Cr₈O₂₁ (P1̄), gap: own, wavelength: 612, thickness: 500 | r²SCAN | calculated absorption onset offset E_onset − Eg: 0.06 eV | calculated Kane energy parameter of the lowest vertical band-to-band transition: 0.04 eV | 612 nm refractive index: 2.90 | 612 nm birefringence: 0.502
CaB2O4 (Pbcn) | r2SCANh, of the electrons alone, at long wavelengths | optical birefringence: 0.123 | refractive index n: 1.631
ordered GeTe₀.₇₅Se₀.₂₅ (R3m) | derived from AMSET without the carriers' screening of phonons (r2SCAN's bands fitted to HSE06's, with spin-orbit coupling), and from the phonons' Boltzmann equation (r2SCAN+rVV10) | maximum n-type thermoelectric figure of merit at 300 K using the computed κL: 0.167
perovskite SrIrO₃ | r²SCAN | G: 64 GPa | Young's modulus: 172 GPa
BiNiTe (100) (P2₁3), non-spin-polarized | r2SCAN+rVV10 | surface energy per unit area: 0.7 J/m^2
SbB₃O₆ (C2) | the Bethe-Salpeter equation for an X-ray absorption spectrum (on r2SCAN's bands) (remark: at one of O's 3 sites) | BSE absorption cross-section at the first O K-edge peak: 0.97 Mb
NbICl₃ (001) (Immm) | r2SCAN+rVV10 | surface energy per unit area: 0.1 J/m^2
zinc-blende CdS (F-43m) | r²SCAN | calculated Eg^dir: 1.53 eV [experiment: band gap 2.5 eV (β, zincblende)]
Mg₂CdZnSe₄ (I4̄2m) | HSE06 | atomic volume: 26 A^3/atom
Zn₄Al (R3̄m) | r²SCAN | G: 17 GPa | Young's modulus: 49 GPa
BaMg₂Ga₂N₄ (P4/m) | HSE06 | calculated bandgap energy: 2.9 eV
Tb₂Fe₃Al (P2₁), double counting: fixed, bands: r2scan, kelvin: 600 | r2SCAN+DMFT at 600 K with a fixed double counting, paramagnetic, with an assumed rate for phonons | electrical resistivity at 600 K from dynamical mean-field theory: 171 uOhm cm
CrVO₄-III, start: r²SCAN | spin-polarised G0W0 from r2SCAN (with r2SCAN+U's spin-orbit coupling added) | Eg (r²SCAN+G₀W₀+SOC): 3.32 eV | conduction band edge spin splitting (r2SCAN+G0W0 with SOC): 0.00 eV | energy of the lowest unoccupied d level above the conduction band minimum (G0W0 on r2SCAN, with SOC): 0.00 eV
milotaite (PdSbSe) | optB86b-vdW | ΔHf: -0.4 eV per atom
CuInTeS (I2₁2₁2₁), temperature: 300, mass of: Te, mass: 32.1 | Boltzmann equation in r2SCAN+rVV10, with Te's mass set to 32.1 | off-diagonal share of the phonon thermal conductivity at 300 K from r2SCAN Boltzmann transport with one atomic species assigned a different mass: 1.72 % | four-phonon scattering fraction for heat-carrying modes at 300 K from the Boltzmann transport equation with r2SCAN and an altered atomic mass for one element: 20.6 % | Λ50 at 300 K (phonon BTE, r2SCAN, mass of one element changed): 130.4 nm | κL along a at 300 K (BTE, r2SCAN, one element's mass modified): 6.81 W/(m·K) | phonon thermal conductivity along the b axis at T = 300 K from r²SCAN Boltzmann transport calculations with the mass of one atomic species modified: 6.74 W/(m·K) | lattice thermal conductivity along the c axis at 300 K (BTE, r2SCAN, one element's mass modified): 6.03 W/(m·K)
chalcopyrite AgGaTe₂, temperature: 300 | Boltzmann equation in the hybrid HSE06 | orientationally averaged κph at T = 300 K from the BTE with HSE06 force constants: 2.08 W/(m·K) | lowest directional lattice thermal conductivity at 300 K from the Boltzmann transport equation with HSE06: 2.07 W/(m·K) | max/min LTC anisotropy at 300 K (DFT-HSE06 + BTE): 1.00 | average phonon linewidth-to-frequency ratio at 300 K from the Boltzmann transport equation with HSE06: 2.58 % [experiment: thermal conductivity 1 W/(m K) (chalcopyrite, 300 K)]
GdAlO₃ perovskite | HSE06 | calculated bandgap energy: 6.8 eV [experiment: optical gap 7.08 eV (host exciton energy)]
Ba₃SeO₆ (R3̄) | r²SCAN | G: 25 GPa | Young's modulus: 71 GPa
TaNb₄Sb₄ (I4/m) | r2SCAN+rVV10 | D_calc: 9.09 g/cc | energy above the lowest-energy combination of other phases: -20 meV per atom | E_coh per atom: 5.55 eV per atom | DOS at EF: 0.42 per eV per atom
RbOs₂O₆ (Fd3̄m) | PBEsol | K0: 140 GPa
NdGa3(BO3)4 (R32) | HSE06 | D_calc: 4.99 g/cc | energy above the lowest-energy combination of other phases: 17 meV per atom
Mn₃GeC (Pm3̄m) | r²SCAN | total magnetic moment per atom: 0.6 μB per atom
Ca2GeO4 (Pnma) | r2SCAN0 | ε_inf: 2.78 | wavenumber of the lowest optical phonon at the Γ point: 72 cm^-1 | highest Γ-point phonon frequency including LO–TO splitting: 845 cm^-1
MgAg₂Sn (111) (Fm3̄m) | r²SCAN | surface energy per unit area: 0.6 J/m^2